TiV2O6 [P42/mnm] / r²SCAN+U / volume 10.0 Å³/atom
BiCu16Ga8Al7Te32 [P-4] / HSEsol / volume 27.1 Å³/atom
SnHPO3 [P-3] / r²SCAN / volume 17.9 Å³/atom [experimental value: SnHPO3 (Cc): volume = 14.62 Å³/atom (295 K, diffraction)]
VFeRuAl [F-43m] / r²SCAN / volume 12.4 Å³/atom
La15AgCu16O48 [Cm] / r²SCAN+U / volume 11.7 Å³/atom
BaZn6Pd7F42 [R-3] / r²SCAN0 / volume 12.5 Å³/atom
Hf3TiTa4Si9P3S4 [P4mm] / r²SCAN / volume 15.7 Å³/atom
Ba4PdPt3Si4 [R3] / GGA-PBEsol / volume 24.2 Å³/atom